Computed values

GGA-PBEsol predicts that Y2ScInN4 (space group Cmmm) (remark: without LO-TO splitting) has a highest phonon wavenumber at q = 0 (without LO–TO splitting) of 615 cm-1.

GGA-PBEsol predicts that tetragonal Mg4CsSb3 (space group P4/mmm) (external pressure of 2 GPa) (remark: without LO-TO splitting) has a highest phonon wavenumber at q = 0 (without LO–TO splitting) of 284 cm-1.

GGA-PBEsol gives hexagonal AgF (space group P6_3/mmc) (ε_biax = -1.2% in the (0001) plane) (remark: without LO-TO splitting) a highest phonon wavenumber at q = 0 (without LO–TO splitting) of 334 cm-1.

MACE-MPA-0 (machine-learned potential) predicts that tetragonal GaYSr (space group P4/nmm) (remark: without LO-TO splitting) has a highest phonon wavenumber at q = 0 (without LO–TO splitting) of 139 cm-1.

r²SCAN gives TeS (space group P1) (remark: doubtful: it relaxed to a cell whose proportions differ from the given one's by over 8%; without LO-TO splitting) a highest phonon wavenumber at q = 0 (without LO–TO splitting) of 430 cm-1.

r²SCAN predicts that hexagonal Nb4B2SnTe (space group P-6m2) (-2.4% uniaxial strain parallel to [11-20]) (remark: without LO-TO splitting) has a highest phonon wavenumber at q = 0 (without LO–TO splitting) of 636 cm-1.

r²SCAN gives α-AuTi (+2.4% uniaxial strain parallel to [001]) (remark: without LO-TO splitting) a highest phonon wavenumber at q = 0 (without LO–TO splitting) of 284 cm-1.

PBEsol+SOC predicts that hexagonal TlY2RbS4 (space group P-6m2) (remark: without LO-TO splitting) has a highest phonon wavenumber at q = 0 (without LO–TO splitting) of 305 cm-1.

GGA-PBEsol gives orthorhombic ZnSrO2 (space group Pnma) (remark: without LO-TO splitting) a highest phonon wavenumber at q = 0 (without LO–TO splitting) of 630 cm-1.

SevenNet-0 (machine-learned potential) predicts that ZnMnO3 (space group R-3) (remark: without LO-TO splitting) has a highest phonon wavenumber at q = 0 (without LO–TO splitting) of 621 cm-1.

GGA-PBEsol predicts that tetragonal Ga2Ir2La (space group I4/mmm) (remark: without LO-TO splitting) has a highest phonon wavenumber at q = 0 (without LO–TO splitting) of 250 cm-1.

GGA-PBEsol gives tetragonal NiTi2Si2 (space group P4/mbm) (remark: without LO-TO splitting) a highest phonon wavenumber at q = 0 (without LO–TO splitting) of 479 cm-1.

r²SCAN gives monoclinic La4N2Se3 (space group C2/c) (remark: without LO-TO splitting) a highest phonon wavenumber at q = 0 (without LO–TO splitting) of 521 cm-1.

PET-OMAD-S (machine-learned potential) gives wurtzite-derived Mg2SbN3 (space group Cmc21) (remark: without LO-TO splitting) a highest phonon wavenumber at q = 0 (without LO–TO splitting) of 714 cm-1.

GGA-PBEsol predicts that triclinic InScTeS5 (space group P1) (remark: without LO-TO splitting) has a highest phonon wavenumber at q = 0 (without LO–TO splitting) of 377 cm-1.

GGA-PBEsol gives MgNbOsGa (space group F-43m) (remark: without LO-TO splitting) a highest phonon wavenumber at q = 0 (without LO–TO splitting) of 333 cm-1.

PET-MAD-S 1.6 (machine-learned potential) gives rhombohedral ordered InP0.5Sb0.5 (space group R3m) (remark: without LO-TO splitting) a highest phonon wavenumber at q = 0 (without LO–TO splitting) of 318 cm-1.

GGA-PBEsol predicts that trigonal SrSiSO6 (space group P312) (remark: without LO-TO splitting) has a highest phonon wavenumber at q = 0 (without LO–TO splitting) of 878 cm-1.

Experimentally, Si3N4 (beta, P63/m) at ambient pressure has a highest zone-centre phonon of 1045 cm⁻¹ (ceramic, 300 K, micro-Raman). GGA-PBEsol gives β-Si3N4 (external pressure of 3 GPa) (remark: without LO-TO splitting) a highest phonon wavenumber at q = 0 (without LO–TO splitting) of 1055 cm-1.

GGA-PBEsol predicts that tetragonal Y2Sr3O6 (space group I4/mmm) (remark: without LO-TO splitting) has a highest phonon wavenumber at q = 0 (without LO–TO splitting) of 619 cm-1.

r2SCAN+rVV10 gives orthorhombic ZnPbS2 (space group Pmn2_1) (remark: without LO-TO splitting) a highest phonon wavenumber at q = 0 (without LO–TO splitting) of 347 cm-1.

GGA-PBEsol predicts that tetragonal PdCo3Fe2 (space group P4mm) (lattice parameters set to Fe2Co3Ni values) (remark: without LO-TO splitting) has a highest phonon wavenumber at q = 0 (without LO–TO splitting) of 345 cm-1.

r²SCAN gives RaAu2F6 (space group Immm) (remark: without LO-TO splitting) a highest phonon wavenumber at q = 0 (without LO–TO splitting) of 524 cm-1.

GGA-PBEsol predicts that rhombohedral Si4GePd3 (space group R3) (remark: without LO-TO splitting) has a highest phonon wavenumber at q = 0 (without LO–TO splitting) of 287 cm-1.